{"compound": "troilite (FeS)", "space_group": "P-62c", "method": "r²SCAN", "cell volume per atom [Å³/atom]": 15.1, "lab value": "volume 15.10 Å³/atom (diffraction)"}
{"compound": "ScTiNiIr", "space_group": "F-43m", "method": "r²SCAN", "cell volume per atom [Å³/atom]": 15.2}